First-principles data

Crystal & Space group & Case & Method & Remark & Result & observed \\
\hline
Cd$_2$ZnSe$_3$ (cadmium zinc selenide) & P3m1, #156 & (11-20) surface plane, 10.5 Å thick film & TASK & - & computed E$_g$ (direct) 2.629 eV & bulk Cd2ZnSe3 (alloy, P63mc): band gap = 1.99 eV (295 K, photoluminescence) \\
Cd$_4$SnS$_5$ (cadmium tin sulfide) & I4/mmm, #139 & neutral Cd vacancy ($\mathrm{V_{Cd}}$) (site 2 of 2), 50-atom host supercell & DFT-r2SCAN & - & DOS within ~0.4 eV of E$_F$ 0.111 states/eV per atom & - \\
La$_3$Ag$_4$Sn$_2$Ge$_2$ (lanthanum silver tin germanide) & C2/m, #12 & In replacing Sn ($\mathrm{In_{Sn}}$), substituted fraction x = 1/6 & DFT-PBEsol & - & length of lattice vector a 8.492 angstrom; unit cell dimension b 15.28 angstrom; unit cell dimension c 4.607 angstrom; mean dopant–neighbour distance over the 6 closest atoms 2.827 angstrom; relative change in mean atomic volume -0.002 % & - \\
Rb$_2$Cu$_2$HfTe$_4$ (rubidium copper hafnium telluride) & C2/m, #12 & (110) surface plane, 11.9 Å thick film & DFT-r2SCAN & - & average nearest-neighbor distance 2.815 angstrom; extent of the slab's atomic coordinates along the surface normal 11.86 angstrom; shortest interatomic distance 2.511 angstrom & - \\
SnGe$_3$O$_8$ & C2, #5 & Bi replacing Ge ($\mathrm{Bi_{Ge}}$) (site 2 of 2), substituted fraction x = 1/6 & DFT-PBEsol & - & substitution energy 3.25 eV & - \\
Rh$_2$NiGe (rhodium nickel germanide) & Fm-3m, #225 & - & MACE-MPA-0 (machine-learned potential) & - & lowest zone-center optical phonon frequency (negative if imaginary) 162.6 cm-1 & - \\
Na$_2$AgPbCl$_6$ (sodium silver lead chloride) & R3, #146 & Ca replacing Na ($\mathrm{Ca_{Na}}$) (site 1 of 2), substituted fraction x = 1/8 & MS-PBEl & doubtful: it includes the strain energy of another functional's geometry & substitution energy -3.57 eV & - \\
Ca$_8$Zn$_3$CdSi$_4$ (calcium zinc cadmium silicide) & Pm-3m, #221 & - & DFT-PBEsol & - & formation energy from the elements -0.37 eV/atom & - \\
Sn$_4$S$_6$SeTe & P3m1, #156 & neutral Se-on-Sn antisite defect ($\mathrm{Se_{Sn}}$) (site 4 of 4), 36-atom supercell, referenced to the pure elements & r2SCAN+D3(BJ) & - & defect formation enthalpy ΔH$_f$ 2.69 eV & - \\
KMgSbCl$_6$ & P312, #149 & Ge replacing Sb ($\mathrm{Ge_{Sb}}$), 16.7% Ge-doped & DFT-HSE06 & - & length of lattice vector a 6.700 angstrom; unit cell dimension c 6.959 angstrom; mean dopant–neighbour distance over the 6 closest atoms 2.474 angstrom; relative change in mean atomic volume -1.201 % & - \\
WTiMo2S8 (tungsten titanium molybdenum sulfide) & P3m1 & neutral vacant sulfur site (VS) (site 2 of 8), 36 atoms/cell & r2SCAN+D3(BJ) & - & average nearest-neighbor outward relaxation at the defect site 0.003 angstrom; greatest distance moved by any host atom 0.100 angstrom & - \\
MgZn$_2$O$_3$ (magnesium zinc oxide) & Amm2, #38 & Mn replacing Zn ($\mathrm{Mn_{Zn}}$) (site 3 of 4), substituted fraction x = 1/8 & optB88-vdW & doubtful: it includes the strain energy of another functional's geometry & substitution energy 0.27 eV & - \\
Ag$_2$TeI$_6$ & P-31m, #162 & - & PET-OMat-S+D3(BJ) (machine-learned potential) & without LO-TO splitting & maximum zone-center phonon frequency (no LO-TO splitting) 150 cm-1 & - \\
Np$_4$SO$_3$ & Pm-3m, #221 & Br replacing S ($\mathrm{Br_{S}}$), substituted fraction x = 1/4 & DFT-r2SCAN & doubtful: it includes the strain energy of another functional's geometry & substitution energy 3.48 eV & - \\
PtPdS$_4$ (platinum palladium sulfide) & P2$_1$/c, #14 & neutral Pt-on-Pd antisite defect ($\mathrm{Pt_{Pd}}$), 24-atom supercell, referenced to the pure elements & r2SCAN+rVV10 & - & defect formation enthalpy ΔH$_f$ -0.08 eV & - \\
(110)-oriented intermetallic TiTaWAl surface & P4mm, #99 & 9.2 Å thick film & DFT-HSE06 & - & DOS within ~0.2 eV of E$_F$ 0.480 states/eV per atom & - \\
intermetallic Ti$_6$RuCu$_5$ & Cmm2, #35 & - & DFT (LDA) & - & DOS within ~0.4 eV of E$_F$ 0.801 states/eV per atom & - \\
Ti2RuAu & P4/mmm & (110) surface, 4.3 Å film & DFT-HSE06 & - & computed VBM–CBM gap 0.00 eV & - \\
KCuS (potassium copper sulfide) & Pnma, #62 & Cd replacing Cu ($\mathrm{Cd_{Cu}}$), substituted fraction x = 1/8 & DFT (LDA) & doubtful: the moment doesn't fit the electron count, so bands are partly filled on this k-mesh & total magnetization of the cell 0.820 μ_B; maximum site-projected spin moment 0.211 μ_B & - \\
Sc$_2$In$_3$Ga$_3$N$_8$ (scandium indium gallium nitride) & Cm, #8 & neutral N vacancy ($\mathrm{V_{N}}$) (site 6 of 8), 32-atom host supercell & r2SCAN+D3(BJ) & doubtful & total magnetization of the cell 0.125 μ_B; maximum site-projected spin moment 0.010 μ_B & - \\
Pb$_4$O$_2$SBr$_2$ & C2/m, #12 & freestanding sheet, 2L & r2SCAN+rVV10 & - & cleaving energy 0.48 J/m² & - \\
V$_2$MoB$_4$ (vanadium molybdenum boride) & Immm, #71 & - & DFT-r2SCAN & - & length of lattice vector a 3.009 angstrom; unit cell dimension b 3.088 angstrom; unit cell dimension c 13.32 angstrom & - \\
intermetallic Ti$_2$Ru$_3$Ni$_2$Al$_3$ & P4mm, #99 & Pt replacing Ni ($\mathrm{Pt_{Ni}}$) (next to 4 Al, 4 Ni, 2 Ru and 4 Ti), substituted fraction x = 1/8 & vdW-DF3-opt1 & - & DOS within ~0.4 eV of E$_F$ 0.404 states/eV per atom & - \\
intermetallic HfZrMnFe & F-43m, #216 & neutral Zr vacancy ($\mathrm{V_{Zr}}$), 32-atom supercell, referenced to the pure elements & SevenNet-l3i5 (machine-learned potential) & - & defect formation enthalpy ΔH$_f$ 3.33 eV & - \\